DFT results

GGA-PBEsol run on Sr3Zn3BiAs2H3 (space group R3) finished: lowest q = 0 optical phonon frequency ν_opt (minus sign if imaginary) = 68.65 cm⁻¹
LDA run on quicklime, +3% [110] uniaxial strain finished: atomic volume = 13.3 Å³/atom [experiment: unstrained CaO (Fm-3m): volume = 13.94 Å³/atom (298 K, diffraction)]
r²SCAN run on orthorhombic SrAl₂Te₂Se₂ (space group #30) finished: hole effective mass (harmonic mean over directions) = 0.711 m₀, Hill-averaged shear modulus GH = 17.07 GPa, Young's modulus E in the Hill approximation = 42.65 GPa, highest Gamma-point phonon wavenumber of the calculated cell = 408.7 cm⁻¹, SrAl₂Te₄–SrAl₂Se₄ mixing energy (P4/nbm endmembers as reference) = 21.53 meV atom⁻¹, Poisson's ratio from the Hill-averaged bulk and shear moduli = 0.250
HSE run on rhombohedral Cd₄Mg₃Se₂Te₅ (space group #160), using the Hg₄Mg₃Se₂Te₅ cell parameters finished: theoretical bandgap = 1.48 eV
GGA-PBEsol run on cubic ordered In₀.₂₅Al₀.₇₅Sb (space group #215) finished: lowest q = 0 optical phonon frequency ν_opt (minus sign if imaginary) = 46.23 cm⁻¹, mean phonon thermal conductivity κph at a temperature of 300 K = 16.72 W/m·K, isotopically pure lattice thermal conductivity κ_pure at 300 K, averaged over x, y and z = 16.86 W/m·K
MACE-MPA-0 (machine-learned potential) run on Ge3Si3C2 (space group R3m) (remark: without LO-TO splitting) finished: highest optical phonon frequency at Γ = 581 cm⁻¹
LDA run on trigonal BaBiAsO₆ (space group #149), using the SrBiAsO₆ cell parameters finished: lowest q = 0 optical phonon frequency ν_opt (minus sign if imaginary) = 59.92 cm⁻¹, average high-frequency dielectric constant = 4.288, n∞ (orientational average) = 2.071, birefringence Δn (ne − no) = -0.290
r²SCAN run on orthorhombic ordered Ba₀.₇₅Ca₀.₂₅Te (space group #65) finished: longest Ca–neighbour distance in the first coordination sphere = 3.342 Å
GGA-PBEsol run on Ti6Mo3WAl2 (space group I4mm) finished: atomic volume = 15.6 Å³/atom
r²SCAN run on BaCaSr4In2O2 (space group I4/mmm), +2.25% shear strain between [001] and [100] finished: lowest q = 0 optical phonon frequency ν_opt (minus sign if imaginary) = 20.99 cm⁻¹
EAM (force field) run on tetragonal Cu₄PtAl₅ (space group #123) (remark: doubtful: it relaxed to a cell whose proportions differ from the given one's by over 8%) finished: elastic constant C11 = 61.95 GPa, elastic constant C12 = 94.90 GPa, elastic constant C13 = 86.34 GPa, elastic constant C33 = 174.9 GPa, elastic constant C44 = 41.06 GPa
PET-MAD-S 1.6 (machine-learned potential) run on tetragonal Zr₂AgAl (space group #139) (remark: without LO-TO splitting) finished: highest optical phonon frequency at Γ = 303 cm⁻¹
MACE-MPA-0 (machine-learned potential) run on tetragonal BeAg₂SnO₄ (space group #82) finished: elastic constant C44 = 13.84 GPa, Poisson's ratio from the Hill-averaged bulk and shear moduli = 0.412, polycrystalline P-wave velocity = 4.299 km s⁻¹, transverse elastic wave velocity in the polycrystal = 1.666 km s⁻¹, Debye temperature ΘD from the average sound velocity = 236.2 K
revTPSS run on orthorhombic chromium tetraboride (space group #71), +1.6% [100] uniaxial strain, lateral dimensions fixed finished: average DOS within approximately ±0.2 eV of the Fermi level = 0.126 states/eV per atom
r2SCAN+rVV10 run on W2Mo2Ge3Si5 (space group P4mm) finished: average DOS within approximately ±0.4 eV of the Fermi level = 0.131 states/eV per atom
MACE-MPA-0 (machine-learned potential) run on CaSc2SnO6 (space group R3) finished: formation enthalpy = -3.01 eV atom⁻¹
GGA-PBEsol run on monoclinic ordered Cu₂FeSi₀.₅Ge₀.₅S₄ (space group #6) finished: bulk elastic modulus = 88 GPa
r²SCAN run on Mg2Ga3AlO8 (space group R3m), -0.75% biaxial strain in the (0001) plane finished: lowest q = 0 optical phonon frequency ν_opt (minus sign if imaginary) = 126.8 cm⁻¹, mean phonon thermal conductivity κph at a temperature of 300 K = 19.15 W/m·K, phonon thermal conductivity perpendicular to the c-axis at 300 K = 19.23 W/m·K, c-axis component of the lattice thermal conductivity tensor at 300 K = 18.98 W/m·K, isotopically pure lattice thermal conductivity κ_pure at 300 K, averaged over x, y and z = 19.32 W/m·K
GGA-PBEsol run on rhombohedral HInS₂ (space group #160) finished: formation enthalpy = -0.42 eV atom⁻¹
HSE run on orthorhombic ZrSi₂C₃ (space group #25) finished: theoretical bandgap = 0.87 eV
GGA-PBEsol run on tetragonal ordered BaSr₀.₅Ca₃.₅Zn (space group #107), using the Ba₂SrCa₇Mg₂ cell parameters (remark: without LO-TO splitting) finished: highest optical phonon frequency at Γ = 175 cm⁻¹
r²SCAN run on monoclinic cadmium orthogermanate (space group #12) finished: lowest q = 0 optical phonon frequency ν_opt (minus sign if imaginary) = 74.50 cm⁻¹
HSE run on trigonal Sc₂HfIr₂ (space group #164), +0.75% [112̄0] uniaxial strain (remark: without LO-TO splitting) finished: highest optical phonon frequency at Γ = 263 cm⁻¹
HSE06+BSE run on tetragonal potassium zinc chloride (space group #139) finished: binding energy of the lowest zero-momentum exciton = 0.876 eV, lowest dipole-allowed exciton energy = 4.236 eV, refractive index n at 589 nm with electron-hole interaction = 1.846
r2SCAN+rVV10 run on trigonal Hg₃Zn₃Se₅Te (space group #156) finished: atomic volume = 26.6 Å³/atom
rMGGAC run on rhombohedral La₂PtSe (space group #166) finished: average DOS within approximately ±0.2 eV of the Fermi level = 0.589 states/eV per atom, average Fermi velocity = 2.725 10⁵ m/s
r²SCAN run on rhombohedral ordered InAs₀.₄Sb₀.₆ (space group #160), +0.75% (112̄0) biaxial strain finished: lowest q = 0 optical phonon frequency ν_opt (minus sign if imaginary) = 27.04 cm⁻¹
HSE run on rhombohedral HgSn₄S₅ (space group #166) (remark: doubtful: the gap is so narrow that the bands may be inverted) finished: hole effective mass (harmonic mean over directions) = 0.236 m₀
PET-OMat-S (machine-learned potential) run on HgSnBiP (space group I212121) finished: bulk elastic modulus = 39 GPa
GGA-PBEsol run on tetragonal Sc₂AuIn (space group #123) finished: lowest q = 0 optical phonon frequency ν_opt (minus sign if imaginary) = 74.80 cm⁻¹
r2SCAN+rVV10 run on hexagonal SnBeSe₂ (space group #186) finished: atomic volume = 23.5 Å³/atom
HSE06+BSE run on tetragonal LaSi₂TaO₈ (space group #119) (remark: doubtful) finished: binding energy of the lowest zero-momentum exciton = 0.929 eV, refractive index n at 589 nm with electron-hole interaction = 2.079